1. TiRuIrAl (P4mm), at 6 GPa: DFT (PBEsol) V/N 13.5 Å^3/atom
2. Ga3AlP2As2 (Pm), -1.6% biaxial strain in the (001) plane: PET-OMAD-S+D3(BJ) (machine-learned potential) V/N 20.4 Å^3/atom
3. FeAlNAs (P3m1): DFT (PBE) (remark: not the ground state) V/N 15.8 Å^3/atom
4. InLiO (P4/mmm): DFT (PBEsol) V/N 13.2 Å^3/atom
5. Zr2SrBaO6 (P4/mmm, no. 123), uniaxial [001] strain of +0.8%: DFT (r2SCAN) V/N 14.7 Å^3/atom
6. ZrHfPb2O6 (I4mm, no. 107), at p = 5 GPa: MACE-MPA-0 (machine-learned potential) V/N 14.4 Å^3/atom
7. cubic strontium titanate (Pm-3m, no. 221), at p = 6 GPa: rigid-ion Morse (force field) V/N 11.7 Å^3/atom; vs lab value: SrTiO3 (Pm-3m) at ambient pressure: volume = 11.91 Å³/atom (diffraction)
8. HgSnSe2 (Cm, no. 8), biaxial ε∥ = +0.5%, (001) plane: PBE+D3(BJ) V/N 26.3 Å^3/atom
9. AlGa3P3As (Amm2, no. 38), uniaxial [100] strain of +1.2%: GFN1-xTB (tight binding) V/N 22.5 Å^3/atom
10. TiAs (titanium arsenide) (P6_3/mmc, no. 194), uniaxial [1-100] strain of -1%: DFT (LDA) V/N 16.3 Å^3/atom
11. MoTaHfC3 (C2/c, no. 15): optB88-vdW V/N 11.4 Å^3/atom
12. TiMoW2Si5 (Cm, no. 8): LAK V/N 14.2 Å^3/atom
13. ordered AlSe0.75S0.25 (P3m1, no. 156), biaxial ε∥ = -3%, (0001) plane: revPBE+D3(BJ) V/N 21.9 Å^3/atom
14. Al3BiO6 (R3, no. 146): DFT (PBE) V/N 10.4 Å^3/atom
15. rock-salt ZrC (Fm-3m): PET-OMAD-S (machine-learned potential) V/N 12.7 Å^3/atom; vs lab value: volume = 12.98 Å³/atom (298 K, diffraction)
16. AlB6As7 (Fmm2, no. 42): PBE+D3(BJ) V/N 18.6 Å^3/atom
17. manganese metagermanate ilmenite, uniaxial [0001] strain of -2.4%: SevenNet-l3i5 (machine-learned potential) V/N 10.8 Å^3/atom; vs lab value: unstrained MnGeO3 (Pbca): volume = 12.20 Å³/atom (diffraction)
18. ScAlO3 (scandium aluminate) (Pm-3m, no. 221): DFT (PBE) V/N 9.7 Å^3/atom; vs lab value: ScAlO3 (Pnma): volume = 9.30 Å³/atom (diffraction)
19. MgSnO2 (Imma), at 2 GPa: PBE+D3(BJ) V/N 15.5 Å^3/atom
20. YNbO4 (yttrium niobate) (P-4m2, no. 115): DFT (r2SCAN) V/N 11.5 Å^3/atom; vs lab value: YNbO4 (C2/c): volume = 12.36 Å³/atom (diffraction)
21. elpasolite CLYC, biaxial ε∥ = -0.5%, (110) plane: MACE-MPA-0 (machine-learned potential) V/N 30.0 Å^3/atom; vs lab value: unstrained Cs2LiYCl6 (Fm-3m): volume = 28.82 Å³/atom (diffraction)
22. Ni3CoAg4O8 (C2/m, no. 12): PBE+U V/N 11.0 Å^3/atom
23. Ga8IrRu2Gd3 (Immm, no. 71): PBE+U V/N 18.7 Å^3/atom
24. C54 TiSi2 (Fddd), -1.6% biaxial strain in the (010) plane: PET-MAD-S 1.6 (machine-learned potential) V/N 13.5 Å^3/atom; vs lab value: unstrained TiSi2 (Fddd): volume = 14.14 Å³/atom (diffraction)